DFT results

When Sn<sub>2</sub>SeTe (Cm, monoclinic) is calculated with B3LYP, the photon energy at which the absorption coefficient reaches 10 μm⁻¹ is 1.833 eV, the reflectance at 589 nm is 47.21 %, the refractive index at 589 nm is 5.234, the extinction coefficient k at 589 nm is 0.893, the refractive index at 193 nm is 1.191 and the extinction coefficient k at 193 nm is 2.465. We ran DFT (PBEsol) on Mo2CrRhN (P4/mmm) and found that its cell volume per atom is 12.4 Å³/atom. We ran optB88-vdW on Sn<sub>5</sub>C<sub>4</sub>O (R-3m, rhombohedral) and found that its density of states within about 0.2 eV of the Fermi energy is 0.197 states/eV per atom. When Cu<sub>3</sub>CS<sub>4</sub> (I-42m, tetragonal) (uniaxially strained by +0.5% along [001]) is calculated with r2SCAN meta-GGA, the cell volume per atom is 15.4 Å³/atom. We ran PET-MAD-S 1.6 (machine-learned potential) on Ba<sub>2</sub>SeH<sub>2</sub> (I4/mmm, tetragonal) (uniaxially strained by +1.6% along [100]) and found that its total energy per atom referenced to zero strain is 1.418 meV/atom and its uniaxial normal stress (compression negative) is 1.175 GPa. We ran PET-OMAD-S (machine-learned potential) on NiAl (P2<sub>1</sub>3, cubic) and found that its polycrystalline shear modulus in the Voigt-Reuss-Hill approximation is 78.56 GPa, its Hill-averaged Young's modulus is 201.3 GPa, its elastic constant C<sub>11</sub> is 279.8 GPa, its elastic constant C<sub>12</sub> is 90.29 GPa, its elastic constant C<sub>44</sub> is 69.31 GPa and its polycrystalline Poisson's ratio ν (Hill average) is 0.281. In the lab, NiAl (Pm-3m) shows a shear modulus of 70 GPa (single crystal, aggregate average of measured single-crystal constants). In the lab, NiAl (Pm-3m) shows a Young's modulus of 195 GPa (single crystal, scanning acoustic microscopy and depth-sensing indentation) and a Poisson's ratio of 0.313 (298 K). When W<sub>2</sub>CrMn (Fm-3m, cubic) is calculated with HSE06 hybrid DFT, the bulk modulus B is 313 GPa. When Mn<sub>2</sub>CrSi (I4/mmm, tetragonal) is calculated with r2SCAN meta-GGA (remark: doubtful: it relaxed to a cell whose proportions differ from the given one's by over 8%; without LO-TO splitting), the maximum zone-center phonon frequency (no LO-TO splitting) is 362 cm⁻¹. When Ag<sub>8</sub>In<sub>2</sub>SnPbSb<sub>4</sub> (Cmmm, orthorhombic) is calculated with SG4 (remark: doubtful), the density of states within about 0.4 eV of the Fermi energy is 0.342 states/eV per atom. We ran PBEsol+DMFT on Fe<sub>5</sub>Sn<sub>2</sub>Si (Cmmm, orthorhombic) (remark: not the ground state) and found that its largest persistent d-electron local moment in the paramagnet is 2.259 μ_B and its highest instantaneous on-site magnetic moment of the d electrons is 2.539 μ_B. When HfPdNiAl (P6<sub>3</sub>mc, hexagonal) is calculated with SevenNet-0 (machine-learned potential), the Debye temperature from elastic constants is 269.3 K. When TiPd<sub>2</sub> (I4/mmm, tetragonal) (P = 20 GPa) is calculated with AM05, the density of states within about 0.2 eV of the Fermi energy is 0.616 states/eV per atom and the average Fermi velocity is 3.636 10⁵ m/s.